DFT results

According to revTPSS, Ba2CdBr6 (P-31m) (remark: doubtful: it includes the strain energy of another functional's geometry) has a formation energy of -1.82 eV per atom.

According to GGA-PBEsol, niobium disilicide (P6/mmm) has a bulk modulus of 167 GPa. In the lab, NbSi2 (P6222) shows a bulk modulus of 191.5 GPa (single crystal, resonant ultrasound spectroscopy).

At the r²SCAN level, CsNaLiNiO2 (I-4m2) (remark: without LO-TO splitting) shows a highest zone-center phonon frequency of 620 cm⁻¹.

At the HSE level, perovskite potassium tantalate (+0.5% equibiaxial strain in (110)) shows a volume of 12.8 Å³ per atom. Measurements on unstrained KTaO3 (Pm-3m) find a volume of 12.69 Å³/atom (298 K, diffraction).